When SnInRh in Ima2 is calculated with HSE06, the theoretical Eg is 0.00 eV.

When TaPt2Se4STe in Cm is calculated with HSE06+D3(BJ), the theoretical Eg is 0.00 eV.

When Al2Ga2PN3 in Pmm2 is calculated with HSE06, the theoretical Eg is 0.56 eV.

We ran r²SCAN on cubic spinel germanium nitride (+2% uniaxial strain along [001]) and found that its theoretical Eg is 2.52 eV.

When unstrained LaScO3 (Pnma) is measured, the band gap is 6.0 eV (onset of optical conductivity). We ran HSE06 on orthorhombic perovskite lanthanum scandate (-1.2% uniaxial strain along [010]) and found that its theoretical Eg is 5.81 eV.

When K2CaCdBiSb in I212121 is calculated with r²SCAN, the theoretical Eg is 0.82 eV.

We ran r²SCAN on AgLaK2I6 in P-3m1 and found that its theoretical Eg is 2.83 eV.

We ran HSE06 on CoBe5 in F-43m and found that its theoretical Eg is 0.00 eV.